DFT results

1. monoclinic AgCNS: N12-SX calculated band gap 3.44 eV [lab value: AgCNS (C2/c): band gap = 3.4 eV (powder, nanostructure, diffuse reflectance)]
2. orthorhombic SiN (#58): DFT-HSE06 calculated band gap 2.67 eV
3. monoclinic C4H4O2 (#4): GW (G0W0 from PBEsol) calculated band gap 6.82 eV
4. hexagonal LiZnGe (#194): DFT-r2SCAN calculated band gap 0.00 eV
5. cubic K2TeCl6, on the lattice of Rb2TeCl6: HSE06@PBE calculated band gap 3.29 eV
6. orthorhombic-I ZrO2 (#61), +1.6% biaxial strain in the (001) plane, other dimensions held: DFT-HSE06 calculated band gap 5.22 eV [lab value: unstrained ZrO2 (phase not stated): band gap = 5.68 eV]
7. rhombohedral WO2 (#160): TASK calculated band gap 1.27 eV
8. tetragonal Nb2TiMo (#123), +1% uniaxial strain along [001]: DFT-HSE06 calculated band gap 0.00 eV
9. trigonal SrNb2O6 (#162): M06-SX calculated band gap 6.01 eV [lab value: SrNb2O6 (P21/c): band gap = 4.18 eV (powder, UV-vis diffuse reflectance absorption edge)]
10. hexagonal TiMo2TaS8 (#187): DFT-PBEsol calculated band gap 0.00 eV
11. orthorhombic Ba2Sr2LiZn (#38): BEEF-vdW calculated band gap 0.00 eV
12. orthorhombic LaTaN2O (#69): MGGAC calculated band gap 1.13 eV [lab value: LaTaN2O (C2/m): band gap = 1.99 eV (powder, diffuse reflectance)]
13. orthorhombic AgC2N3 (#62), at 6 GPa: DFT-HSE06 calculated band gap 4.61 eV
14. C2H6Cl2SO (P21), at 4 GPa: rVV10 calculated band gap 2.27 eV
15. orthorhombic Cs2SeS2 (#36), -1% uniaxial strain along [001]: M06-2X calculated band gap 4.43 eV
16. orthorhombic Co5CuIn6 (#65): DFT-HSE06 calculated band gap 0.00 eV
17. tetragonal Zr3Ru2Pt (#123): DFT-PBEsol calculated band gap 0.00 eV
18. MgMoF6 (P-31c), +1.6% biaxial strain in the (0001) plane, other dimensions held: DFT-r2SCAN calculated band gap 0.52 eV
19. trigonal Ga7AlSe5S3 (#156), at 2 GPa: r2SCAN+D3(BJ) calculated band gap 1.31 eV
20. orthorhombic TaV2Ni6Hg3 (#65): HISS+SOC calculated band gap 0.00 eV
21. rhombohedral MnGeF4 (#166): r2SCAN-L calculated band gap 2.87 eV
22. MgLa2HfO6 (R-3): evGW0@PBEsol calculated band gap 8.18 eV
23. trigonal Pb3Au2Hg2Sb4 (#164): DFT-HSE06 calculated band gap 0.00 eV
24. trigonal In6N4PAs (#156), at 4 GPa: AM05 calculated band gap 0.00 eV
25. orthorhombic ScSi2 (#63), +4.5% shear strain between [010] and [100]: DFT-HSE06 calculated band gap 0.00 eV
26. rhombohedral Mg5Ni3O8 (#166), spins 120° order: DFT-HSE06 calculated band gap 4.92 eV
27. C2H10N2OSe3W (P21/c), on the lattice of C2H10N2OS3W: MN12-SX calculated band gap 2.78 eV
28. monoclinic MnV2S2Se2 (#12), spins parallel: DFT-PBEsol calculated band gap 0.00 eV
29. hexagonal Sc3SnO2 (#194): DFT-PBEsol calculated band gap 0.00 eV
30. BaMgAl3 (I-4m2): DFT-HSE06 calculated band gap 0.00 eV
31. Mn2FeCoNi2 (P3m1): LDA+SOC calculated band gap 0.00 eV
32. monoclinic Cd3Sn3S4Se2 (#12): DFT-PBEsol (remark: doubtful: the gap is so narrow that the bands may be crossed or inverted) calculated band gap 0.02 eV